First-principles data

Task: estimate the GGA-PBE result for rhombohedral TaNb2VC3 (tantalum niobium vanadium carbide) in R3m.
Answer: density of states within about 0.4 eV of the Fermi energy 0.432 states/eV per atom

Task: estimate the rev-vdW-DF2 result for a 2D slab of tetragonal stannous oxide (2-layer).
Answer: cleaving energy 0.42 J m-2

Q: What does GGA-PBEsol give for monoclinic In2Ga4As5Sb in Cm?
A: The unit cell dimension a is 15.42 angstrom, the cell length b is 4.137 angstrom, the lattice parameter c is 9.949 angstrom and the ∠(a, c) of the conventional cell is 105.9 deg.

Q: What does GGA-PBEsol give for a neutral Se vacancy (site 2 of 3) in a sheet of Mo3SSe3Te2 (27-atom simulation cell) (remark: doubtful)?
A: The electron affinity (EA) is 4.38 eV.

Q: What does GGA-PBE give for the (0 1 0) surface of monoclinic TiPdSi2 (titanium palladium silicide) in P21/m (film thickness 3.5 Å)?
A: The density of states within about 0.2 eV of the Fermi energy is 0.753 states/eV per atom.

Q: What does GGA-PBEsol give for tetragonal LaNi2Ge2 (lanthanum nickel germanide) in I4/mmm?
A: The ΔEf is -0.73 eV atom⁻¹.

Task: estimate the r²SCAN result for orthorhombic Al2B4P5N in C222 (remark: doubtful).
Answer: me* 0.36 m_0

Q: What does RPBE give for tetragonal MgMnGe (magnesium manganese germanide) in P4/nmm?
A: The density of states within about 0.2 eV of the Fermi energy is 0.575 states/eV per atom, the spin polarization near the Fermi level is -30.24 % and the maximum local spin moment is 2.242 μB.
In experiments on it, the ordered moment is 3.3 μB (powder, for Mn, 2 K, neutron diffraction).

Task: estimate the GGA-PBEsol result for triclinic Zr4TaNbW2C8 in P-1.
Answer: volume per atom 11.5 A^3/atom

Task: estimate the Stillinger-Weber (force field) result for a sheet of MoWS2Te2 (remark: doubtful: the cell and its end members may not have kept one structure).
Answer: enthalpy of mixing from the two-dimensional end members WSTe and MoSTe of the same structure type 0.076 meV per atom

Q: What does HSE give for Si3GeAs4O2 in P1?
A: The calculated energy gap is 1.39 eV.

Q: What does r²SCAN give for monoclinic AuTeI in P21/c?
A: The calculated minimum vertical band gap is 1.230 eV.
Measurements on it find an optical gap of 0.9 eV (approximate value, spectral reflectance).